tetragonal Zn₂SSe in P-4m2, #115, neutral selenium vacancy (VSe), under +3% of biaxial strain in the (001) plane, 32-atom cell, from the pure elements; SCAN (remark: doubtful: it includes the strain energy of another functional's geometry); defect formation energy: 4.18 eV
rhombohedral YAgF₄ in R-3m, #166, calcium dopant on an yttrium site (CaY), 1 in 4; PBE; calculated largest Eg near the Fermi energy: 2.665 eV; calculated E_LUMO − E_HOMO: 0.000 eV
rhombohedral PdNi in R-3m, #166, (11-20) facet, 6.7 Å film; PBEsol; net magnetization: 0.54 μB per atom
rhombohedral LuBiAl₂O₆ in R3, #146; HSE06@PBE; calculated E_gap: 4.25 eV
monoclinic Ga₅P₂AsSb₂ in Cm, #8, neutral gallium antisite on the antimony site (GaSb) (site 2 of 2), 30-atom cell, from the pure elements; PBE (remark: doubtful: it includes the strain energy of another functional's geometry); defect formation energy: 0.95 eV
monoclinic Hg₄TiGeSe₈ in C2, #5; HSE03; calculated largest Eg near the Fermi energy: 1.347 eV; calculated E_LUMO − E_HOMO: 1.347 eV
MnFe3 in Pm-3m; PBEsol (remark: doubtful); crystallographic density Dx: 9.261 g cm⁻³; average distance from each atom to its closest neighbor: 2.416 Å; unit-cell parameter a: 3.417 Å; mean interatomic distance between iron and its 12 nearest neighbouring atoms: 2.416 Å; mean interatomic distance between manganese and its 12 nearest neighbouring atoms: 2.416 Å
tetragonal Sr₂TiSnO₆ in I4/m, #87; PBE; ΔHf: -2.66 eV atom⁻¹
monoclinic SnGe₃Te₄ in Cm, #8; revPBE; direction-averaged hole mass mh (harmonic mean): 0.211 m_e
Mg2PBr in R3m, (11-20) surface, 8.5 Å film; SCAN; IP: 5.43 eV
orthorhombic Ga₂AlN₃ in Cmc2₁, #36, neutral nitrogen vacancy (VN) (site 1 of 3), 24-atom cell, from the pure elements; PBE (remark: doubtful: it includes the strain energy of another functional's geometry); defect formation energy: 4.09 eV
trigonal silver aluminum telluride in P3m1, #156, (11-20) facet, 4.4 Å film; PBE; calculated E_gap: 2.27 eV [experimental value: bulk AgAlTe2 (I-42d): band gap = 2.35 eV]
WMo3N4 in P-3m1, C substituting for N (next to 3 Mo and 3 W), 1 in 16; LAK; electronic DOS in a window of about ±0.4 eV centered on the Fermi energy: 0.347 states/eV per atom
monoclinic In₄GaAs₂Sb₃ in Cm, #8, lead dopant on an indium site (PbIn) (site 3 of 4), 1 in 12; r2SCAN; unit-cell parameter a: 14.74 Å; cell parameter along the b axis: 4.482 Å; c-axis length: 10.98 Å; avg. dopant–NN distance (4 neighbors): 2.882 Å; ΔV_atom/V_atom: 1.298 %
Mg3Zn2CdO6 in P31m, Li substituting for Zn, 1 in 6; vdW-DF-C09 (remark: doubtful: it includes the strain energy of another functional's geometry); energy of substitution: 1.04 eV
monoclinic In₄AlP₂As₃ in Cm, #8; LDA (remark: doubtful: the gap is so narrow that the bands may be inverted); me*: 0.03 m_e
Sc2AlN3 in Cmc21, (100) surface, 10.6 Å film; PBEsol; electron affinity χ: 1.86 eV
tetragonal YOF in P4/nmm, (100) surface, 7.6 Å film; PET-OMat-S (machine-learned potential); surface formation energy: 0.89 J/m^2
δ′-dititanium nitride in I4₁/amd, #141; PW91 (remark: doubtful: it includes the strain energy of another functional's geometry); ΔHf: -1.48 eV atom⁻¹ [experimental value: Ti2N (P42/mnm): formation enthalpy = -397.4 kJ/mol (handbook value quoted as experimental)]
NiSi in Pmmn, (001) surface, 9.4 Å film; PBEsol; calculated E_gap: 0.00 eV [experimental value: bulk NiSi (Pnma): band gap = 0 eV (a metal, no gap)]
monoclinic Ga₃AlAs₄ in Cm, #8, (010) facet, 4.1 Å film; PBEsol (remark: doubtful: it includes the strain energy of another functional's geometry); surface formation energy: 0.54 J/m^2
trigonal NiTeSe in P3m1, #156, (11-20) facet, 7.5 Å film; PET-OMat-S (machine-learned potential); surface formation energy: 0.59 J/m^2
Sn₄Se₃STe₄, free-standing 2D crystal; PBE; average distance from each atom to its closest neighbor: 2.776 Å; thickness excluding van der Waals radii: 3.621 Å; unit-cell parameter a: 7.900 Å; cell parameter along the b axis: 13.81 Å; mean interatomic distance between selenium and its 3 nearest neighbouring atoms: 2.752 Å; mean interatomic distance between sulfur and its 3 nearest neighbouring atoms: 2.642 Å
tetragonal IrRu₂NiGe₂ in P-4m2, #115, (001) facet, 12.5 Å film; PBE; surface formation energy: 1.50 J/m^2